First-principles data

| crystal | space group | system | functional | remark | result | lab value |
|---|---|---|---|---|---|---|
| molybdenum selenide MoSe₂ | - | freestanding sheet | PBE | - | work function 5.01 eV | - |
| orthorhombic ordered Ga₀.₈₇₅Al₀.₁₂₅Sb | Pmm2, No. 25 | biaxial ε_∥ = -2.4%, (001) plane | PBEsol | - | volume per atom 27.9 Å^3/atom | - |
| tetragonal CInNZr | P4/mmm, No. 123 | - | PBE | - | ΔH_f -0.11 eV/atom | - |
| LiAgMnF4 | P4122 | - | PBE+U | - | largest single-site spin moment (m_max) 4.670 Bohr magnetons | - |
| tetragonal ordered Si₀.₅Sn₀.₅ | I4̄m2, No. 119 | 2 GPa | r2SCAN | - | density of states N(E) averaged over approximately E_F ± 0.2 eV 0.368 states/eV per atom; Fermi velocity averaged over the Fermi surface 13.11 10⁵ m/s | - |
| scheelite-type GeO₄Zr | - | - | PBEsol | without LO-TO splitting | maximum zone-center phonon frequency (no LO-TO splitting) 764 cm-1 | highest zone-centre phonon 802 cm⁻¹ (powder, Raman spectroscopy) |
| PbVO3 | P4mm | spins ferromagnetic | LDA+U | - | volume per atom 12.7 Å^3/atom | PbVO3 (P4mm): volume 13.45 Å³/atom (90 K, diffraction) |
| orthorhombic ordered Sn₀.₂₅Ge₀.₂₅Si₀.₅O₂ | Imm2, No. 44 | biaxial ε_∥ = -2%, (010) plane | HSE06 | - | theoretical E_g^dir 5.213 eV | - |